Computed values

* hexagonal ordered MgCu₂Sn₀.₅Si₀.₅ in P-6m2, 1:1 superlattice: SCAN computed energy gap 0.00 eV
* tin ditelluride, ultrathin sheet, two monolayers stacked with a 180° twist, tellurium above tellurium: PBE+D3(BJ) a 4.049 Å, mean NN distance 2.955 Å, vertical height h between the lowest and highest atoms 11.03 Å, center-to-center interlayer distance 7.412 Å
* cadmium fluoride, ultrathin sheet: DFT (LDA) electron affinity 5.54 eV
* calcium chloride, ultrathin sheet, bilayer, parallel stacking, Cl over Ca: PBEsol+D3(BJ) bilayer E_bind per unit area 0.266 J m⁻²
* tetragonal ordered Ta₂Mo₀.₅W₀.₅Co in P4/nmm, 2:2 superlattice: MACE-MPA-0 (machine-learned potential) modulus of rigidity (Hill average) 87.80 GPa, Hill-averaged Young's modulus 235.4 GPa, isotropic Poisson ratio (VRH) 0.341, longitudinal wave velocity of the polycrystalline aggregate 4.938 km/s, polycrystalline transverse sound velocity 2.427 km/s, θD from elastic constants 324.6 K
* trigonal ordered Cd₀.₅Zn₀.₅S in P3m1: mBJ me* 0.26 m₀
* tetragonal Co₃Fe₂Ni₃ in P-4m2: PET-OMat-S (machine-learned potential) cell volume per atom 11.0 Å³ per atom
* marcasite-type iron diselenide in Pnnm: GW (G0W0 from PBE) computed energy gap 0.64 eV [experiment: band gap 0.9 eV]
* cobalt ditelluride, ultrathin sheet: MS2 workfunction 5.38 eV
* tetragonal ordered GaAs₀.₅P₀.₅ in P-4m2, 3:3 superlattice: GFN1-xTB (tight binding) cell volume per atom 23.2 Å³ per atom
* orthorhombic Ge₂TiV in Immm: PET-OMat-S (machine-learned potential) bulk modulus B 128 GPa
* MgCdSi2As2P2 in C2, 1 + 1 superlattice: DFT-PBEsol cell volume per atom 22.1 Å³ per atom
* monoclinic ordered NaBiS₁.₅Te₀.₅ in Cm: DFT-PBE a 14.28 Å, lattice parameter b 4.176 Å, c-axis lattice parameter 7.258 Å, mass per unit volume 5.350 g cm⁻³, mean NN distance 2.869 Å, conventional unit-cell parameter β 99.49 degrees
* hexagonal ordered Rb₀.₅Li₀.₅Se in P6₃/mmc: DFT-PBEsol E_form -0.72 eV atom⁻¹
* hexagonal ordered W₀.₅Mo₀.₅Se₂ in P-6m2: PBE+D3(BJ) me* 0.49 m₀
* o-hafnium oxide in Pca2₁: GW (G0W0 from PBE) computed energy gap 6.02 eV [experiment: HfO2 (monoclinic, P21/c): band gap 5.7 eV]
* antimony selenide, ultrathin sheet, two monolayers stacked with a 180° twist, selenium above selenium: optB88-vdW electron affinity 5.13 eV
* WSTe, sheet, two layers, turned 180°, S over Te: PBE+D3(BJ) a 3.320 Å, mean NN distance 2.522 Å, vertical height h between the lowest and highest atoms 10.47 Å, center-to-center interlayer distance 7.060 Å
* rhombohedral CdPbSSe in R3m: DFT-PBEsol direction-averaged hole mass mh (harmonic mean) 0.404 m₀
* gallium selenide, ultrathin sheet, two monolayers stacked with a 180° twist, selenium above selenium: LAK electron affinity 3.42 eV
* orthorhombic manganese phosphide in Pnma: DFT-r2SCAN density of states within about 0.4 eV of the Fermi energy 0.431 states/eV per atom, spin polarization near EF -47.15 %, highest spin moment of any atom 1.667 μB [experiment: ordered moment 1.29 μB (for Mn)]
* monoclinic GePdPtSi in P2₁, 2:2 superlattice: DFT-PBE mass per unit volume 10.44 g cm⁻³, mean NN distance 2.487 Å, a 5.779 Å, lattice parameter b 6.157 Å, c-axis lattice parameter 7.190 Å, conventional unit-cell parameter β 90.09 degrees
* trigonal AlBIn₂N₄ in P3m1, 2:2 superlattice: vdW-DF-cx cell volume per atom 11.8 Å³ per atom
* ZrNbCN in P4mm, 4 + 4 superlattice: DFT (LDA) density of states within about 0.4 eV of the Fermi energy 0.354 states/eV per atom
* BaSrTiRuO6 in P4mm, 1 + 1 superlattice: SevenNet-0 (machine-learned potential) maximum zone-centre phonon frequency ω_max of the modelled cell 612.0 1/cm
* orthorhombic NbSi₈Ta₂Ti in C222, 1:1 superlattice: DFT-PBE E_form -0.50 eV atom⁻¹
* rhombohedral ordered CsPbBr₁.₅Cl₁.₅ in R-3m, 1:1 superlattice: DFT-PBEsol me* 0.22 m₀
* MoWO6 in P4mm, 1 + 1 superlattice: SevenNet-0 (machine-learned potential) cell volume per atom 14.5 Å³ per atom
* rhombohedral ordered TlAl₀.₅Ga₀.₅SeTe in R3m, 1:1 superlattice: PBE+D3(BJ) mass per unit volume 6.409 g cm⁻³, mean NN distance 2.652 Å, a 4.069 Å, c-axis lattice parameter 49.80 Å, average distance from Ga to its 4 nearest neighbors 2.583 Å, average distance from Al to its 4 nearest neighbors 2.563 Å
* monoclinic CMoNTa₂W in P2/m, 2:2 superlattice: DFT-r2SCAN E_form -0.48 eV atom⁻¹
* trigonal Ni₂RhRu in P3m1: DFT-PBE density of states within about 0.4 eV of the Fermi energy 1.527 states/eV per atom, spin polarization near EF -13.28 %, highest spin moment of any atom 0.350 μB
* trigonal AlCGaO in P3m1: DFT-PBEsol a 3.295 Å, c-axis lattice parameter 5.092 Å, mass per unit volume 4.326 g cm⁻³, mean NN distance 1.915 Å, average distance from C to its 4 nearest neighbors 1.943 Å